First-principles data

Within DFT-r2SCAN, a neutral Pb interstitial in BaPbZr2O6 in Amm2, #38 (30-atom simulation cell) is found to have a theoretical largest eigenvalue gap in the neighborhood of the Fermi level of 1.173 eV and a theoretical energy gap between occupied and unoccupied states of 0.417 eV.

Within MACE-MPA-0 (machine-learned potential), a (100)-oriented surface of Ca4PSbO in I4mm, #107 (film thickness 11.3 Å) is found to have a surface energy σ of 0.74 J/m2.

A neutral vacant C site (site 1 of 3) in LiBC5 in Amm2, #38 (28-atom simulation cell) was studied in WC, where its mean density of states in a window of roughly ±0.4 eV centred on E_F equals 0.101 states/eV per atom.

Within DFT-PBE, a (110)-oriented surface of antifluorite Li2Se (film thickness 12.8 Å) is found to have a theoretical energy gap of 3.17 eV.

Within DFT-PBE, a (11-20) thin film of CaMg2Bi2 (~10 Å thick, outermost Bi replaced by As) is found to have an average distance from each atom to its closest neighbor of 2.783 angstrom, a thickness excluding van der Waals radii of 6.861 angstrom and a nearest-neighbor distance between a substituted site and the rest of the film of 2.631 angstrom.

Within vdW-DF-cx, Sn substituting for Ti in ZrTi2N3 in P-3m1 (1 in 8) (remark: doubtful: it includes the strain energy of another functional's geometry) is found to have a substitution energy of 7.04 eV.

A (11-20)-oriented surface of ordered Ta0.5Nb0.5C in P-6m2, #187 (film thickness 9.0 Å) was studied in DFT-r2SCAN, where its mean density of states in a window of roughly ±0.2 eV centred on E_F equals 0.482 states/eV per atom.

Within DFT-PBEsol, the (111) surface of CaCd3 in Pm-3m (5.3 Å film) (remark: doubtful) is found to have a mean density of states in a window of roughly ±0.2 eV centred on E_F of 0.581 states/eV per atom.

Within HSE06@PBE, a (010)-oriented surface of AlBN2 in Cm, #8 (film thickness 6.7 Å) is found to have an ionization potential of 5.86 eV.

Within DFT-r2SCAN, neutral antisite Ru on the Te sublattice in cubic RuTe2 (24-atom simulation cell) is found to have a M_tot per cell of 2 Bohr magnetons and a maximum site-projected spin moment of 1.266 Bohr magnetons.

Within PET-MAD-S 1.6 (machine-learned potential), a (001)-oriented surface of Ti4VCN4 in Immm, #71 (film thickness 14.9 Å) is found to have a surface energy σ of 3.02 J/m2.

The (10-11) surface of GeSb2Se2Te2 in R-3m (11.0 Å film) was studied in DFT-PBEsol (remark: doubtful: the gap is so narrow that the bands may be crossed or inverted), where its theoretical energy gap equals 0.06 eV.

Within DFT-PBE, a neutral vacant Ta site (site 1 of 2) in ordered Na0.5Li0.5TaO3 in R3, #146 (40-atom simulation cell) (remark: doubtful: the moment doesn't fit the electron count, so bands are partly filled on this k-mesh) is found to have a M_tot per cell of 4.044 Bohr magnetons and a maximum site-projected spin moment of 0.609 Bohr magnetons.

Within DFT (LDA), a 2D form of CuFeCl4 in C2/m, #12 (thickness 1 layer) is found to have a mean density of states in a window of roughly ±0.2 eV centred on E_F of 0.599 states/eV per atom, a DOS spin polarization near E_F of -86.08 % and a maximum site-projected spin moment of 3.574 Bohr magnetons.

In6AlP2As5 in Cm was studied in DFT-PBEsol, where its enthalpy of formation equals -0.23 eV atom⁻¹.

Within PET-OMat-S (machine-learned potential), a neutral S vacancy in Pt2SSe3 in Cm (36-atom cell, from the pure elements) (remark: doubtful: it includes the strain energy of another functional's geometry) is found to have a defect formation enthalpy ΔH_f of 1.55 eV.

The (110) surface of NbNO in I41md (7.0 Å film) was studied in DFT-PBE, where its theoretical energy gap equals 1.82 eV. In experiments on NbNO (P21/c), the band gap is 2.1 eV (film).

Within DFT-r2SCAN, a C atom occupying a P lattice site (site 1 of 2) in Al6P5N in P31m, #157 (site fraction 1/15) is found to have a theoretical largest eigenvalue gap in the neighborhood of the Fermi level of 1.902 eV and a theoretical energy gap between occupied and unoccupied states of 0.000 eV.

A neutral vacant Mn site in MnFeNi in I4mm, #107 (54-atom simulation cell) was studied in DFT-PBE, where its average outward displacement of the defect's nearest neighbors equals -0.043 angstrom and its largest displacement of a host atom equals 0.169 angstrom.

Within DFT-r2SCAN, Cd3Hg3Be5ZnS12 in P31m is found to have an enthalpy of formation of -0.71 eV atom⁻¹.

Within DFT-r2SCAN, a neutral vacant Si site (next to 4 Ge) in GeSiCSn in Pm, #6 (24-atom simulation cell) is found to have a mean density of states in a window of roughly ±0.4 eV centred on E_F of 0.124 states/eV per atom.

Within DFT-PBEsol, a (001)-oriented surface of YN in Fm-3m, #225 (film thickness 7.2 Å) (remark: doubtful: it includes the strain energy of another functional's geometry) is found to have a surface energy σ of 1.11 J/m2.

Fe substituting for Ni in NiSnSb2 in R3m (1 in 7) was studied in DFT (LDA), where its lattice parameter along the a axis equals 4.134 angstrom, its c-axis lattice parameter equals 21.45 angstrom, its mean dopant–neighbour distance over the 4 closest atoms equals 2.428 angstrom and its atomic volume change ΔΩ/Ω_0 equals -1.797 %.

A (111) film of Cr (about 7 Å thick, with Mn for the outermost Cr) was studied in DFT-PBEsol (remark: doubtful), where its net magnetic moment μ equals 0.38 μB per atom.

Within SevenNet-l3i5 (machine-learned potential), the (010) surface of SrMgF4 in Cmc21 (22.1 Å film) is found to have a surface energy σ of 0.39 J/m2.

Within rSCAN, a (010)-oriented surface of ordered Sb2Se1.5Te1.5 in C2/m, #12 (film thickness 8.3 Å) is found to have an electron affinity (EA) of 4.07 eV.

Within RPBE, ZrTi3N4 in C2/m is found to have a mean density of states in a window of roughly ±0.4 eV centred on E_F of 0.407 states/eV per atom.

A (010)-oriented surface of BiSb in P2_1/m, #11 (film thickness 9.0 Å) was studied in DFT-PBE, where its average distance from each atom to its closest neighbor equals 2.954 angstrom, its distance between the top and bottom atomic planes of the slab equals 6.753 angstrom and its separation of the closest pair of atoms equals 2.893 angstrom.

Within DFT-PBE, the (11-20) surface of A-type Y2O3 in P-3m1 (7.3 Å film) is found to have an ionization potential of 4.33 eV.

Within DFT-PBE, a (110)-oriented surface of LiF (film thickness 21.3 Å) is found to have an ionization potential of 7.15 eV. When LiF (Fm-3m) is measured, the ionisation energy is 12.3 eV (approximate; called work function, vacuum level to valence band top).

A C atom occupying an As lattice site in ordered AlP0.75As0.25 in Amm2, #38 ((001)-oriented, in-plane biaxial strain of -1.2%, 1 of 4 sites doped) was studied in PBE+D3, where its substitution energy equals 1.85 eV.

A 2D form of ordered In0.5Ga0.5S was studied in DFT-PBE, where its lattice parameter along the a axis equals 3.769 angstrom and its thickness excluding van der Waals radii equals 4.946 angstrom.